First-principles data

formula; space group; experiment; theory; remark; result
PbCuSF; P4/nmm; -; r2SCAN+rVV10; -; ΔHf -1.22 eV/atom
Ge5Te4I2; C2, monoclinic; -; a switching path; -; theoretical polarization switching field 0.5 MV/cm
YIrP; I4_1md, tetragonal; -; r²SCAN; -; net spin moment 0.00 μ_B/atom
Zr2B2S; R-3m, rhombohedral; -; GGA-PBEsol; -; electrical resistivity of a square nanowire 8 nm wide at 300 K 26.4 micro-ohm cm
Li2RhSb; F-43m, cubic; -; r2SCAN+rVV10; -; ΔHf -0.58 eV/atom
iridium oxide; P-3m1, trigonal; IrO2 (P42/mnm): volume = 10.68 Å³/atom (diffraction); vdW-DF3-opt2; -; volume 11.8 A^3/atom
B8S15; Cm, monoclinic; -; r2SCAN with independent particles and HSE06's gap, at 589 nm; -; "birefringence at 589 nm (if below the direct band gap) 0.527; n at 589 nm (for ħω < direct Eg) 1.88"
In3Se3Br; P3m1, trigonal; -; HSE; -; computed minimum vertical gap between the valence and conduction bands 1.45 eV
Cs2MgSnBr6; Fm-3m, cubic; -; r²SCAN; -; "maximum phonon frequency ω_max at the Gamma point (no NAC) 209 cm^-1; position of the strongest Raman peak 77 cm^-1; Raman efficiency of the most intense line above 50 cm⁻¹ 1104.4 10⁻⁹ per cm and steradian; combined scattering efficiency of all Raman peaks above 50 cm⁻¹ (longitudinal optical phonons omitted) 1279.7 10⁻⁹ per cm and steradian; fraction of the total integrated Raman intensity in the strongest peak 86 %"
gallium antimonide-I; -; refractive index = 4 (zinc blende, at 1700 nm, close to bandgap wavelength); r2SCAN, of the electrons alone, at long wavelengths; -; "linear birefringence 0.000; index of refraction (n) 3.895"
LuBi2O4Br; P4/mmm; -; r²SCAN; -; "theoretical density 8.94 g/cc; energy above the lowest-energy combination of other phases -49 meV/atom; cohesive energy 4.85 eV/atom"
titanium aluminum carbide 312; P6_3/mmc, hexagonal; -; GGA-PBEsol; -; "λ⟨ω²⟩ 410 meV²; electron-phonon-coupling-weighted log-average phonon energy 36.9 meV"
AgI3; R-3m, rhombohedral; -; HSE; -; computed energy gap 0.74 eV
Na2SO4·H2O; Pmn2_1, orthorhombic; -; GGA-PBEsol; -; "maximum longitudinal piezoelectric stress coefficient 0.36 C m⁻²; largest d33 over all crystal orientations 9.4 pC/N; maximum piezoelectric voltage constant g33 169.7 mV m/N; maximum shear piezoelectric coefficient 11.3 pC/N; dh 1.7 pC/N; maximum thickness-mode coupling k_t² for longitudinal bulk acoustic waves 4.2 %"
LiMgHfH5; P3m1, trigonal; -; GGA-PBEsol; -; electrical resistivity of a square nanowire 8 nm wide at 300 K 26.3 micro-ohm cm
SrRuPbH6; F-43m, cubic; -; HSE; -; computed minimum vertical gap between the valence and conduction bands 2.51 eV
K2Li3Sb; P3m1; -; r²SCAN; -; "theoretical density 1.71 g/cc; cohesive energy 1.93 eV/atom; density of states at the Fermi level 0.20 per eV per atom"
InBO2; R-3c, rhombohedral; -; r²SCAN; -; conduction-band effective mass 0.69 mₑ
FrGaSi2O6; C222_1, orthorhombic; -; r²SCAN; -; volume 17.1 A^3/atom
KInSbH; P3m1, trigonal; -; the Wannier-Mott model (on r2SCAN's masses and permittivity); -; "effective Bohr radius of the Mott-Wannier exciton 57.5 angstrom; Eb (Wannier-Mott) 0.017 eV"
CsCl-type PdIn; -; -; r²SCAN; -; "theoretical density 10.53 g/cc; energy above the lowest-energy combination of other phases 6 meV/atom; cohesive energy 3.82 eV/atom; density of states at the Fermi level 0.31 per eV per atom"
BiHg2BeF7; P1, triclinic; -; r²SCAN; -; volume 15.4 A^3/atom
BaNb2O5; I-4m2, tetragonal; -; r²SCAN; -; "lowest plasma energy ħω_p over all polarisations 1.11 eV; solar absorptance of a flat surface 50 %; Q_LSP (−ε′/ε″) at 633 nm 0.04; R at 633 nm 55 %; visible light transmittance of a film 10 nm thick 83 %; reflectivity difference ΔR between polarisations at λ = 633 nm 24 points"
HfTiNi; Fmmm, orthorhombic; -; r²SCAN; the magnetic order is undecided; net spin moment 0.10 μ_B/atom